Simulation summary

tetragonal Sr₂TiRuO₆ in I4/m was studied in HSEsol, where its calculated band gap equals 0.00 eV.
Within LDA, monoclinic MgSnCd₂O₄ in C2/m (at 12 GPa) is found to have a volume of 11.7 Å³/atom.
tetragonal ordered Sn₀.₂₅Si₀.₇₅ in P4̄m2 (+3% biaxial strain in the (001) plane) was studied in PET-OMat-S (machine-learned potential), where its lowest optical phonon at the zone centre (negative if imaginary) equals 106.5 cm⁻¹.
Within HSE06+D3(BJ), an isolated sheet of GaS is found to have a calculated band gap of 3.29 eV.
Within PBE, rhombohedral LiBiO₃ in R3̄c (-1% biaxial strain in the (0001) plane) is found to have a volume of 12.3 Å³/atom.
hexagonal ordered W₀.₅Mo₀.₅SbCl in P6̄m2 was studied in rVV10, where its calculated band gap equals 0.00 eV.
orthorhombic AuCuSn₂ in Pmma was studied in PET-OMat-S (machine-learned potential) (remark: without LO-TO splitting), where its highest zone-center phonon equals 191 cm-1.
rutile SnO2 in P42/mnm was studied in GW (G0W0 from PBE), where its calculated band gap equals 2.34 eV. In the lab, SnO2 (P42/mnm) shows a band gap of 3.6 eV (bulk).
tetragonal ordered PbZr₀.₅Ti₀.₅O₃ in P4mm (-0.75% uniaxial strain along [100]) was studied in PBE (remark: doubtful), where its hole mass (harmonic mean over directions) equals 0.486 m_e.
Within PBE, Sn5Si3 in P3m1 (at 2 GPa) is found to have a volume of 25.9 Å³/atom.
Within PET-OMat-S (machine-learned potential), RhCuSbAs in P3m1 is found to have a lowest optical phonon at the zone centre (negative if imaginary) of 84.70 cm⁻¹.
Within PBE, orthorhombic ordered Sn₀.₇₅Si₀.₂₅O₂ in Cmmm (+1% uniaxial strain along [001]) is found to have a lattice constant a of 6.579 Å, a lattice constant b of 6.604 Å, a lattice constant c of 6.292 Å, a density of 6.223 g/cm³, a mean distance to the nearest neighbour of 1.930 Å and a shortest distance from O to its first shell of neighbours of 1.845 Å.
trigonal NbSi₇C₈ in P3m1 was studied in GFN1-xTB (tight binding), where its volume equals 11.6 Å³/atom.
Within LDA, tetragonal CoNiTaSi in P4mm is found to have a density of states within about 0.2 eV of the Fermi level of 0.672 states/eV per atom and a mean Fermi velocity of 2.484 10⁵ m/s.
cubic ordered Hf₀.₅Zr₀.₅C in Fd3̄m was studied in LAK, where its density of states within about 0.4 eV of the Fermi level equals 0.125 states/eV per atom.
monoclinic Ba₃Ti₄Cr₂O₁₅ in C2 was studied in PBE+U, where its formation energy equals -3.13 eV/atom.
B1 SrS (+3.6% biaxial strain in the (110) plane) was studied in PBEsol, where its volume equals 28.0 Å³/atom. When unstrained SrS (Fm-3m) is measured, the volume is 27.26 Å³/atom (diffraction).
Within HSE03, tetragonal BiOBr in P4/nmm is found to have a calculated band gap of 2.83 eV. Experiment gives it a band gap of 2.8 eV.
Within MACE-MPA-0 (machine-learned potential), MnCoP in Pnma (-1.5% biaxial strain in the (001) plane) is found to have an energy relative to the unstrained cell of 4.505 meV/atom and a mean in-plane stress, positive in tension of -4.332 GPa.
emplectite (CuBiS₂) (+3.6% biaxial strain in the (001) plane) was studied in PBE, where its energy relative to the unstrained cell equals 9.780 meV/atom.
Within PBEsol, ThCr2Si2-type LaPd₂As₂ is found to have a density of states within about 0.2 eV of the Fermi level of 0.340 states/eV per atom.
Within HSE06@PBE, cadmoselite (CdSe) is found to have a calculated band gap of 1.43 eV. When CdSe (P63mc) is measured, the band gap is 1.7 eV (bulk).
Within revPBE, cubic CoPt in Pm3̄m (at 6 GPa) is found to have a volume of 13.6 Å³/atom. Experimentally, CoPt (P4/mmm) at ambient pressure has a volume of 13.34 Å³/atom (diffraction).
Within PBE, tetragonal Ba₃Ti₂SnO₉ in P4/mmm (at 4 GPa) (remark: doubtful) is found to have a hole mass (harmonic mean over directions) of 1.190 m_e.